{"compound": "Mn₂GaAlSi₂", "space_group": "P4mm", "method": "HSEsol", "volume [Å³/atom]": 12}
{"compound": "Li₂PtO₃", "space_group": "Fddd", "method": "DFT-r2SCAN", "volume [Å³/atom]": 9}
{"compound": "KFe₂SbO₆", "space_group": "R3̄", "method": "r2SCAN+U", "volume [Å³/atom]": 15}
{"compound": "K₂SnNb₃O₉", "space_group": "P3m1", "method": "DFT-PBEsol", "volume [Å³/atom]": 13}
{"compound": "Mg2SeS", "space_group": "P-4m2", "method": "DFT-r2SCAN", "volume [Å³/atom]": 24}
{"compound": "SrClF₃", "space_group": "P6̄m2", "method": "PBE0", "volume [Å³/atom]": 19}
{"compound": "ThTiO₄", "space_group": "I4₁/a", "method": "DFT-r2SCAN", "volume [Å³/atom]": 13}
{"compound": "YTa₇O₁₉", "space_group": "P6̄c2", "method": "DFT-r2SCAN", "volume [Å³/atom]": 12}
{"compound": "Hf₂TaCo₂₀B₆", "space_group": "Fm3̄m", "method": "DFT-r2SCAN", "volume [Å³/atom]": 10}
{"compound": "BaAu₂", "space_group": "P6/mmm", "method": "DFT-r2SCAN", "volume [Å³/atom]": 28, "observed": "volume = 27.44 Å³/atom (diffraction)"}
{"compound": "ZrNbN", "space_group": "P4/mmm", "method": "DFT-r2SCAN", "volume [Å³/atom]": 14}
{"compound": "MgZnAl2Sb2Te2", "space_group": "P21", "method": "DFT-r2SCAN", "volume [Å³/atom]": 30}
{"compound": "Pd₆BH₃", "space_group": "P31m", "method": "DFT-r2SCAN", "volume [Å³/atom]": 11}
{"compound": "In₄Al₂S₉", "space_group": "P6₃cm", "method": "r2SCAN+rVV10", "volume [Å³/atom]": 21}
{"compound": "Be2B2O5", "space_group": "C2", "method": "DFT-r2SCAN", "volume [Å³/atom]": 7}
{"compound": "Zn4Si10O23F2", "space_group": "C2", "method": "HSEsol", "volume [Å³/atom]": 14}
{"compound": "CdZnSi2As2P2", "space_group": "P1", "method": "DFT-r2SCAN", "volume [Å³/atom]": 21}
{"compound": "Ba₁₇O₁₆", "space_group": "I4/m", "method": "optB86b-vdW", "volume [Å³/atom]": 22}
{"compound": "BaRu₂Si₂", "space_group": "Fddd", "method": "DFT-r2SCAN", "volume [Å³/atom]": 20}
{"compound": "Hg2Cd", "space_group": "Pnnm", "method": "DFT-r2SCAN", "volume [Å³/atom]": 24}
{"compound": "Hf₃SiO₈", "space_group": "I4̄2m", "method": "DFT-r2SCAN", "volume [Å³/atom]": 11}
{"compound": "Cd3Se4", "space_group": "P-421m", "method": "r2SCAN+rVV10", "volume [Å³/atom]": 27}
{"compound": "Tb₂Rh₅P₂", "space_group": "P4/mmm", "method": "DFT-r2SCAN", "volume [Å³/atom]": 16}
{"compound": "Si₅P₆H₂", "space_group": "I4̄3m", "method": "DFT-r2SCAN", "volume [Å³/atom]": 20}